Computed values

crystal & symmetry & system & method & remark & result & experimental value \\
\hline
orthorhombic hafnium germanate & Cmmm, #65 & +2% biaxial strain in the (001) plane, other dimensions held & DFT-LDA & - & lowest zone-center optical phonon frequency (negative if imaginary) 142.6 cm-1; average electronic part of the relative permittivity 4.732; long-wavelength index of refraction (isotropic average) 2.175 & - \\
WMoS2Te2 & P-6m2 & - & MACE-MPA-0+D3(BJ) (machine-learned potential) & - & atomic volume 21 Å^3/atom & - \\
monoclinic Ge$_{7}$Si$_{5}$ & Cm, #8 & -1.2% biaxial strain in the (001) plane & GFN1-xTB (tight binding) & - & atomic volume 23 Å^3/atom & - \\
ScYGa2N4 & R3m & on the lattice of ScInGa2N4 & GGA-PBE & - & avg. NN distance r$_{NN}$ 2.201 angstrom; mean distance between the yttrium site and the 6 closest atoms 2.328 angstrom & - \\
tetragonal Sr$_{2}$In$_{3}$As$_{3}$ & P4mm, #99 & - & PET-OMat-S (machine-learned potential) & - & Voigt–Reuss–Hill shear modulus 13.41 GPa; VRH-averaged elastic modulus E 34.42 GPa; elastic stiffness c11 48.53 GPa; elastic stiffness c12 19.44 GPa; elastic stiffness c13 18.39 GPa; elastic stiffness c33 33.08 GPa & - \\
LiPd4PBi2 & P4/mmm & on the lattice of LiCo4PBi2 & GGA-PBEsol & - & avg. NN distance r$_{NN}$ 2.335 angstrom; mean distance between the palladium site and the 2 closest atoms 2.314 angstrom & - \\
rhombohedral PbFe$_{2}$SnO$_{6}$ & R3, #146 & - & GGA-PBEsol & - & calculated minimum direct band gap 0.493 eV & - \\
tetragonal PbGeTi$_{2}$O$_{6}$ & P4/mmm, #123 & - & GGA-PBEsol & - & calculated minimum direct band gap 1.829 eV & - \\
PtCo9Al2 & P-3m1 & at 2.5 GPa & GGA-PBEsol & - & atomic volume 11 Å^3/atom & - \\
tetragonal CeRhAg$_{2}$In$_{3}$ & P$\bar{4}$m2, #115 & - & MACE-MPA-0 (machine-learned potential) & - & elastic stiffness c44 28.48 GPa & - \\
tetragonal LaScAl$_{2}$O$_{6}$ & P4/mmm, #123 & at 5 GPa & MS2 & - & calculated band gap 2.3 eV & - \\
rhombohedral ScCdInO$_{4}$ & R3m, #160 & - & GGA-PBEsol & - & directionally averaged hole effective mass (harmonic mean) 2.141 m0 & - \\
monoclinic Hf$_{3}$TiNb$_{2}$N$_{6}$ & C2/m, #12 & +3% uniaxial strain along [001], other dimensions held & GGA-PBE & - & D(E) averaged from about 0.4 eV below to about 0.4 eV above E$_{F}$ 0.380 states/eV per atom; strain energy 13.04 meV per atom; uniaxial stress (+ tensile, − compressive) 12.32 GPa & - \\
cubic Fe$_{3}$Sn & Fm$\bar{3}$m, #225 & - & GGA-PBEsol & - & lowest zone-center optical phonon frequency (negative if imaginary) 178.7 cm-1 & - \\
B20 manganese monosilicide & P2$_{1}$3, #198 & -0.5% biaxial strain in the (001) plane & GGA-PBEsol & - & atomic volume 11 Å^3/atom & unstrained MnSi (P213): volume = 11.82 Å³/atom (diffraction) \\
orthorhombic ZrPdSi$_{2}$ & Pmn2$_{1}$, #31 & -1% uniaxial strain along [001] & PET-MAD-S 1.6 (machine-learned potential) & - & strain energy 1.014 meV per atom; uniaxial stress (+ tensile, − compressive) -2.047 GPa & - \\
orthorhombic PZT 50/50 & Pmm2, #25 & - & r²SCAN & doubtful: it includes the strain energy of another functional's geometry & E$_{form}$ -2.7 eV/atom & - \\
hexagonal-diamond Ge & P63/mmc & +3.6% biaxial strain in the (10-10) plane, other dimensions held & GGA-PBE & - & strain energy 27.56 meV per atom; average in-plane stress (σ$_{xx}$ + σ$_{yy}$)/2 (tensile > 0) 4.630 GPa & - \\
AlBN2 & Pmma & at 3 GPa & rev-vdW-DF2 & - & CBM effective mass 0.50 m0 & - \\
trigonal HfZrTiSe$_{6}$ & P3m1, #156 & - & MACE-MPA-0 (machine-learned potential) & without LO-TO splitting & top zone-centre optical mode 222 cm-1 & - \\
trigonal PbSiC$_{2}$ & P3m1, #156 & -1% biaxial strain in the (0001) plane & DFT-LDA & - & atomic volume 13 Å^3/atom & - \\
Cr2CO & R-3m & - & DFT-LDA & not the ground state & density ρ 6.488 g cm⁻³; avg. NN distance r$_{NN}$ 1.984 angstrom; lattice parameter along the a axis 2.894 angstrom; lattice parameter c 13.97 angstrom; mean distance between the chromium site and the 6 closest atoms 2.044 angstrom & - \\
vacancy-ordered double perovskite Cs2PtBr6 & Fm-3m & - & GGA-PBE & - & atomic volume 38 Å^3/atom & - \\
cubic RuCoAl$_{2}$ & Fm$\bar{3}$m, #225 & - & SevenNet-l3i5 (machine-learned potential) & - & atomic volume 13 Å^3/atom & - \\
cubic potassium cadmium fluoride & Pm$\bar{3}$m, #221 & - & PBE0@PBE & - & calculated band gap 5.8 eV & - \\
NbFeB & P-62m & - & GGA-PBE & - & E$_{form}$ -0.6 eV/atom & - \\
MnPTe$_{3}$ & - & isolated sheet & rSCAN & - & total magnetic moment per atom 0.5 μB/atom & - \\
monoclinic Pb$_{2}$P$_{2}$S$_{7}$ & C2, #5 & -1% uniaxial strain along [001] & GGA-PBEsol & - & first-shell P bond distance (max.) 2.150 angstrom; avg. transverse strain ε$_{T}$ 0.567 % & - \\
orthorhombic Ni$_{2}$InSb & Immm, #71 & at 8 GPa & PET-OMat-S (machine-learned potential) & - & atomic volume 15 Å^3/atom & - \\
BeCd2ZnSe4 & Pm & +0.75% biaxial strain in the (100) plane & mBJ & - & CBM effective mass 0.20 m0 & - \\
zinc-blende cadmium telluride & F$\bar{4}$3m, #216 & -1.2% biaxial strain in the (001) plane & PET-OMAD-S (machine-learned potential) & without LO-TO splitting & top zone-centre optical mode 147 cm-1 & unstrained CdTe (F-43m): highest zone-centre phonon = 141 cm⁻¹ (Raman scattering) \\
Hf3Ge3N8 & R-3m & - & GGA-PBE & - & elastic stiffness c44 92.92 GPa; ν (Hill average) 0.260; isotropic aggregate V$_{P}$ 6.342 km/s; transverse elastic wave velocity in the polycrystal 3.613 km/s; elastic Debye temperature θ$_{D}$ 521.9 K & - \\